First-principles data

| crystal | symmetry | case | functional | result | lab value |
|---|---|---|---|---|---|
| CuPt-ordered In₀.₅Ga₀.₅Sb | - | (112̄0) face, 6.8 Å thin film | DFT-r2SCAN | mean nearest-neighbor separation 2.700 Å; distance between the top and bottom atomic planes of the slab 5.191 Å; closest atom–atom distance 2.641 Å | - |
| NaO₃Cl | P2₁/m | (001) face, 6.2 Å thin film | vdW-DF-C09 | CBM depth below vacuum 1.66 eV | - |
| rhombohedral LN | R3c | neutral point defect Vac_{Li}, 40 atoms per supercell | DFT-r2SCAN | total spin magnetic moment of the cell 1 Bohr magnetons; largest on-site spin moment 0.109 Bohr magnetons | - |
| NaCl-type tin(II) selenide | - | (001) face, 11.9 Å thin film | MS2 | ionization potential (IP) 4.07 eV | SnSe (orthorhombic (GeS-type, Pnma)): ionisation energy 4.92 eV ((100) face, XPS secondary cut-off) |
| niobium monophosphide | I4₁md | - | PET-OMAD-S (machine-learned potential) | volume 15.6 Å^3/atom | - |
| t-zirconium oxide | - | (100) face, 3.6 Å thin film | DFT-PBEsol | ionization potential (IP) 6.14 eV | - |
| zirconium diphosphide | Pnma | (010) face, 3.5 Å thin film | optB88-vdW | density of states within about 0.2 eV of the Fermi energy 0.395 states/eV per atom | - |
| InAlO₃ | R3c | point defect Ga_{Al}, 1/8 substitution | DFT-PBEsol | cell parameter a 5.166 Å; unit cell dimension c 13.40 Å; average distance from the dopant site to its 6 nearest neighbors 1.999 Å; relative change in volume per atom 1.101 % | - |